First-principles data

When LuCl3 [P63/mmc] is calculated with r2SCAN+rVV10, the net magnetic moment is 0.00 μB/atom. When Li4Cu2Te3 [I4/mmm] is calculated with r2SCAN+rVV10, the volume is 20.9 Å³/atom. When Cs2KMnO4 [Pmn21] is calculated with r2SCAN+U, the formation energy is -1.79 eV/atom. We ran r2SCAN on Ho2Pd3Sb2 [P-4m2] and found that its volume is 21.0 Å³/atom. When YRu2As2 [I4/mmm] is calculated with r2SCAN, the formation energy is -0.79 eV/atom. We ran r2SCAN+rVV10 on ScPS4 [P-1] and found that its density is 2.57 g/cm³, its energy above competing phases is -49 meV/atom and its cohesive energy is 4.44 eV/atom. When AgHg2InTe4 [I-42m] is calculated with HSE06, the computed least direct gap is 0.48 eV. We ran HSE06 on TlAsO3 [R-3] and found that its computed band gap is 3.82 eV. When TiMn4Co5 [P4/mmm] is calculated with PBE, the computed band gap is 0.00 eV. Measurements on YNbO4 (I41/a) find a density of 5.7 g/cm³ (fergusonite, tetragonal, natural mineral). We ran r2SCAN on tetragonal YNbO4 [I41/a] and found that its density is 5.50 g/cm³, its energy above competing phases is -110 meV/atom and its cohesive energy is 7.11 eV/atom. Experiment gives CrFeCoSi (alloy, Fm-3m) a saturation moment per atom of 0.705 μB (saturation magnetization). We ran r2SCAN on CrFeCoSi [F-43m] and found that its net magnetic moment is 0.75 μB/atom. Measurements on MnAs (hexagonal NiAs-type, P63/mmc) find a saturation moment per atom of 1.7 μB (single crystal, 0 K, magnetization). We ran PBE on MnAs [Pnma] and found that its net magnetic moment is 0.90 μB/atom. We ran HSEsol on Ba2SrAg3P3 [P3m1] and found that its net magnetic moment is 0.00 μB/atom. We ran r2SCAN on Lu2GaAlO6 [P21/c] and found that its volume is 10.3 Å³/atom. When RbNaO2 [Pmmn] is calculated with r2SCAN, the volume is 16.3 Å³/atom. When beta-Li3VO4 is calculated with r2SCAN, the oxidation limit against Li is 3.89 V, the reduction limit against Li is 0.83 V, the capacity for Li of the first step of oxidation is 395 mAh/g and the capacity for Li of the first step of reduction is 395 mAh/g.